According to PBEsol, InGaAlAs3 (indium gallium aluminum arsenide) (#156) has a computed band gap of 0.00 eV.
According to PBEsol, SrCaTi2O6 (strontium calcium titanium oxide) (#121) has a computed band gap of 2.24 eV.
At the HSE06@PBE level, PtP2SnSe6 (#5) (ε = +1% along [001], all other strain components zero) shows a computed band gap of 1.12 eV.
At the WC level, In5P4As (#82) shows a computed band gap of 0.34 eV.
At the HSE06@PBE level, Mg2SnGeO6 (#146) (+2% biaxial strain in (11-20), no Poisson relaxation) shows a computed band gap of 3.40 eV.
According to PBEsol, In2SbAs (#115) (P-4m2 configuration, 22% heteroatomic pairs) has a computed band gap of 0.00 eV. Measurements on InAs0.50Sb0.50 (alloy, zinc blende, F-43m) find a band gap of 0.11 eV (film, 5 K, magneto-infrared transmission).
At the LDA level, Sr2HfZrO6 (strontium hafnium zirconium oxide) (#87) shows a computed band gap of 3.70 eV.
At the GW (G0W0 from PBE) level, 4H-SiC (+1.6% isotropic strain within the (11-20) plane) shows a computed band gap of 2.85 eV. When unstrained SiC (4H, P63mc) is measured, the band gap is 3.26 eV (indirect).
According to LDA, WMo3Se3Te5 (P3m1) (+2.25% shear strain between [1-100] and [0001]) has a computed band gap of 0.41 eV.
According to B3LYP, w-BN (#186) has a computed band gap of 7.29 eV. In experiments on BN (hexagonal, P63/mmc), the band gap is 5.9 eV.
At the PBE level, Ti2CoNi3Si6 (titanium cobalt nickel silicide) (#38) (+1% [001] uniaxial strain) shows a computed band gap of 0.00 eV.
According to PBEsol, LaScSi2O7 (C2) has a computed band gap of 4.72 eV.
At the PBEsol level, Ag2ZnSnS4 (silver zinc tin sulfide) (#82) shows a computed band gap of 0.37 eV.
At the r2SCAN level, SrSnO3 (strontium tin oxide) (#221) (keeping the SrRuO3 lattice) shows a computed band gap of 3.46 eV. As measured, unstrained SrSnO3 (perovskite, Pnma) has an optical gap of 4.06 eV.
At the LDA level, BP (#187) shows a computed band gap of 0.57 eV. When BP (F-43m) is measured, the band gap is 2.0 eV (300 K).
At the PW91 level, K2CuMnF6 (potassium copper manganese fluoride) (#225) shows a computed band gap of 0.00 eV.